| Formula | Symmetry | System | experimental value | Theory | Result |
|---|---|---|---|---|---|
| SnGe$_8$Pb$_3$ | Pmm2, #25 | - | - | DFT (PBEsol) | lowest optical phonon at the zone centre (negative if imaginary) 10.34 cm⁻¹ |
| Si3Te4 | R-3m | - | - | rVV10 | volume 27.1 Å³ per atom |
| PtLaCa | Cmcm, #63 | - | - | DFT (r2SCAN) | lowest optical phonon at the zone centre (negative if imaginary) 34.77 cm⁻¹ |
| In2Ga3N5 | I-4m2 | - | - | hybrid DFT (HSE06) | lowest optical phonon at the zone centre (negative if imaginary) 91.85 cm⁻¹ |
| Al$_4$NP$_3$ | Amm2, #38 | at 4 GPa | - | DFT (r2SCAN) | volume 16.9 Å³ per atom |
| AgGaTe$_2$ (silver gallium telluride) | I-42d, #122 | +1.5% biaxial strain in the (110) plane | unstrained AgGaTe2 (I-42d): volume 29.51 Å³/atom (diffraction) | DFT (r2SCAN) | volume 31.2 Å³ per atom |
| LaY₃TeSe₃At₄ | Cm | - | - | rVV10 | hole mass (harmonic mean over directions) 0.453 m_e |
| InP (indium phosphide) | - | +2.4% shear strain between [110] and [001] | - | DFT (PBEsol) | lowest optical phonon at the zone centre (negative if imaginary) 294.1 cm⁻¹ |
| SnGa | P-6m2, #187 | - | - | DFT (PBEsol) | volume 22.7 Å³ per atom |
| Ba5Ga | P4/mmm | - | - | r2SCAN+SOC | density of states within about 0.4 eV of the Fermi level 1.333 states/eV per atom |
| GeSeTe | P21/m | - | - | rVV10 | volume 28.7 Å³ per atom |
| LuK$_3$Br$_6$ | R3, #146 | - | - | DFT (PBEsol) | volume 36.5 Å³ per atom |
| ZnBa$_2$Ge | R3m, #160 | - | - | PET-OMat-S (machine-learned potential) | lowest optical phonon at the zone centre (negative if imaginary) 46.61 cm⁻¹ |
| AlCsSi | P6$_3$/mmc, #194 | - | - | r2SCAN+D3(BJ) | energy of formation -0.06 eV per atom |
| V8SiGe3 | P422 | on the lattice of Mo8SiGe3 | - | MACE-MPA-0 (machine-learned potential) | lowest optical phonon at the zone centre (negative if imaginary) 80.35 cm⁻¹ |
| Ni$_2$BaAs$_2$ | P-3m1, #164 | - | - | hybrid DFT (HSE06) | bulk modulus 76 GPa |